Computed values

crystal, symmetry, system, theory, remark, result, observed
D03 triiron silicide, -, -, MACE-MPA-0 (machine-learned potential), -, volume 11.2 Å³/atom, volume 11.34 Å³/atom (diffraction)
monoclinic molybdenum diselenide (MoSe2), #11, -, rev-vdW-DF2, -, volume 21.3 Å³/atom, -
tetragonal Zn2Ni9Fe, #123, -, MGGAC, -, density of states within about 0.4 eV of the Fermi level 0.657 states/eV per atom; spin polarisation near the Fermi level -50.80 %; largest spin moment on one atom 3.197 μB, -
BaCuO2, Cmmm, "+1.6% uniaxial strain along [010], other dimensions held", PBEsol, -, "energy relative to the unstrained cell 2.886 meV/atom; uniaxial stress, positive in tension 3.820 GPa", -
orthorhombic VGaS4, #30, -, r2SCAN, -, formation energy -0.63 eV/atom, -
rhombohedral ZrScP2, #166, -, LDA, -, formation energy -1.57 eV/atom, -
stannite-type ZnCu2SiTe4, -, -3% [110] uniaxial strain, LDA, doubtful: the gap is so narrow that the bands may be crossed or inverted, calculated band gap 0.02 eV, "unstrained ZnCu2SiTe4 (stannite, I-42m): band gap 1.47 eV (300 K, direct)"
HfZrO4, Cmmm, -, TASK, -, calculated smallest direct gap 5.014 eV, -
tetragonal lead zinc tungstate (Pb2ZnWO6), #87, -, rSCAN, -, calculated smallest direct gap 3.021 eV, -
rhombohedral phosphorus, -, -3% equibiaxial strain in (0001), HSE06+D3(BJ), -, calculated band gap 0.00 eV, "unstrained P (black phosphorus (orthorhombic), Cmce): band gap 0.33 eV (4.4 K, scanning tunneling spectroscopy)"
trigonal MoCrCN, #156, -, r2SCAN+rVV10, -, volume 9.2 Å³/atom, -
tetragonal MoSrCO2, #123, -, r2SCAN, -, density 5.829 g/cm³; mean distance to the nearest neighbour 2.173 Å; lattice constant a 4.010 Å; lattice constant c 4.032 Å; mean distance from the C site to its 2 nearest neighbours 2.016 Å, -
cubic Mo2Hf, #227, -, rVV10+SOC, without LO-TO splitting, highest zone-center phonon 335 cm-1, -
SrScNi2Ga2, P-3m1, -, r2SCAN, -, elastic constant C33 100.2 GPa; elastic constant C44 17.48 GPa; Poisson's ratio (Hill average) 0.340; longitudinal speed of sound in a polycrystal 4.336 km/s; transverse speed of sound in a polycrystal 2.133 km/s; elastic Debye temperature 266.6 K, -
triclinic ordered Ta1.5Nb0.5O5, #1, +3% [100] uniaxial strain, SCAN, -, calculated band gap 3.38 eV, -
ScHf3C2S2, P3m1, -, PBEsol, -, volume 14.5 Å³/atom, -